Cr5V3 [P4/mmm] was studied in HSE, where its theoretical band gap equals 0.0 eV.
Li2N2Sn [P-3m1] was studied in r2SCAN0, where its theoretical band gap equals 4.2 eV.
Ta3Te4 [P63/m] was studied in r²SCAN, where its density of states within about 0.4 eV of the Fermi level equals 0.373 states/eV per atom.
Within LDA, cubic perovskite Cl3CsMg [Pm-3m] is found to have a static permittivity of 8.
wurtzite BAs [P63mc] (at 12 GPa) was studied in GGA-PBEsol, where its volume equals 13 Å³/atom. In experiments on BAs (F-43m) at ambient pressure, the volume is 13.63 Å³/atom (diffraction).
Within MACE-MPA-0 (machine-learned potential), AsMgPSi [I212121] (remark: without LO-TO splitting) is found to have a top optical phonon of 426 cm-1.
ordered ZrMoAl0.75Ga0.25 [Amm2] ((001)-plane biaxial strain: +1.2%) was studied in HSE, where its theoretical band gap equals 0.0 eV.
Within PBEsol+SOC, Ba2Co3MnSb4 [C222] is found to have a net moment of 0.5 μB/atom.
Within PET-OMAD-S (machine-learned potential), La2PtZn [Amm2] (remark: doubtful: it relaxed to a cell whose proportions differ from the given one's by over 8%) is found to have a lowest optical phonon at the zone centre (negative if imaginary) of 66.17 cm⁻¹.
Within PET-MAD-S 1.6 (machine-learned potential), ordered In0.5Al0.5P0.5Sb0.5 [R3m] ((0001)-plane biaxial strain: -2.4%) is found to have an energy relative to the unstrained cell of 10.45 meV/atom and a mean in-plane stress, positive in tension of -2.633 GPa.
ordered Cd0.4Hg0.6S0.6Se0.4 [Imm2] ((001)-plane biaxial strain: -2.4%) was studied in Stillinger-Weber (force field), where its lowest optical phonon at the zone centre (negative if imaginary) equals 43.31 cm⁻¹.
Mg2SSe [R-3m] was studied in evGW0@r2SCAN, where its theoretical band gap equals 3.6 eV.